First-principles data

Ag8Hg16AuIn7Se32 (P1) / r2SCAN+rVV10 / density 7.07 g/cm³ / energy above competing phases 46 meV/atom / cohesive energy 2.59 eV/atom / states at Fermi level 0.12 per eV per atom
Ca$_2$V$_2$O$_7$ (calcium pyrovanadate) (C2/m, monoclinic) / r2SCAN+U / energy of formation -2.9 eV/atom; vs measured: Ca2V2O7 (P-1): formation enthalpy -3083 kJ/mol (298 K, Kubaschewski's thermochemical tables)
VNi$_{15}$Al$_4$ (R-3m, rhombohedral) / r2SCAN / bulk modulus 211 GPa
YCoNi (Imma, orthorhombic), neutral Y vacancy (VY), Y-rich chemical potentials / r2SCAN / defect formation energy 0.6 eV
GdMoO4Cl (C2/m) / r2SCAN (remark: the magnetic order is undecided) / net moment 0.0 μB/atom
Nd4Mg3Co2 (P2/m), compare: elements / PBEsol (remark: 4f moments left out) / largest moment on an atom in PBEsol 0.00 μB
NaInO$_2$ (sodium indate) (R-3m, rhombohedral) / r2SCAN / depth of the self-trapped hole's level 1.26 eV / hole self-trapping energy 0.39 eV
jeppeite (potassium hexatitanate) (C2/m, monoclinic) / r2SCAN / energy of formation -3.2 eV/atom